| Compound | Symmetry | Case | Method | Remark | Result | measured |
|---|---|---|---|---|---|---|
| CaMg₂P₂ | P-3m1 | -3.6% uniaxial strain parallel to [0001] | MN15-L | - | calculated bandgap 1.63 eV | - |
| PdO₂ (palladium dioxide) | Pa-3 | - | LDA | - | calculated bandgap 0.00 eV | - |
| CaCo₂O₆ | P-31m | lattice fixed to that of CaIr₂O₆ | r²SCAN | without LO-TO splitting | ω_max(Γ) 610 1/cm | - |
| BaBi2S4 | R-3m | - | LDA | - | average volume per atom 26.3 Å³/atom | - |
| ordered Ba₀.₈Sr₀.₂O | I4/m | [110]–[001] shear strain: +1.12% | r²SCAN | - | static k value 51.3 | - |
| Nb₂W₃Co₄ | P-3m1 | - | r²SCAN | - | magnetic moment per atom 0.90 μ_B/atom | - |
| CrWCu₂Al₂ | P4mm | - | HSE06 | - | average volume per atom 13.3 Å³/atom | - |
| ordered GaAs₀.₂₅P₀.₂₅Sb₀.₅ | I-4 | - | PET-OMat-S (machine-learned potential) | - | average volume per atom 25.9 Å³/atom | - |
| MgZn5S2Se2Te2 | C2 | - | mBEEF | - | CBM effective mass 0.17 m_e | - |
| LiYS₂ | I4₁/amd | - | r²SCAN | without LO-TO splitting | ω_max(Γ) 293 1/cm | - |
| Hf₃N₄ (hafnium(IV) nitride) | C2/m | - | PBEsol | without LO-TO splitting | ω_max(Γ) 764 1/cm | - |
| ordered In₀.₂₅Ga₀.₅Al₀.₂₅Sb₀.₅As₀.₅ | Cm | -2% uniaxial strain parallel to [001] | r²SCAN | - | average volume per atom 26.9 Å³/atom | - |
| Fr₂PdH₆ | Fm-3m | external pressure of 3 GPa | r²SCAN | - | average volume per atom 18.3 Å³/atom | - |
| BaZnO₂ (barium zincate) | P3₁21 | -3% uniaxial strain parallel to [1-100] | r²SCAN+rVV10 | - | average volume per atom 16.4 Å³/atom | unstrained BaZnO2 (P3121): volume = 16.84 Å³/atom (diffraction) |
| In₃AlN₃P | Cm | - | r²SCAN | - | lattice constant a 7.288 Å; unit-cell edge length b 7.156 Å; unit-cell parameter c 6.061 Å; density 5.693 g cm⁻³; average nearest-neighbor distance 2.062 Å; angle between the a and c axes of the conventional cell 124.9 ° | - |
| Ba2O8I3Br | C2 | - | SevenNet-l3i5 (machine-learned potential) | doubtful: the cell is unstable against strain in DFT | modulus of rigidity (Hill average) 9.23 GPa; E_Hill 23.89 GPa; Voigt-Reuss-Hill Poisson ratio ν_VRH 0.294; aggregate compressional wave velocity V_P 2.680 km/s; shear sound speed (polycrystalline) 1.448 km/s; elastic Debye temperature θ_D 168.6 K | - |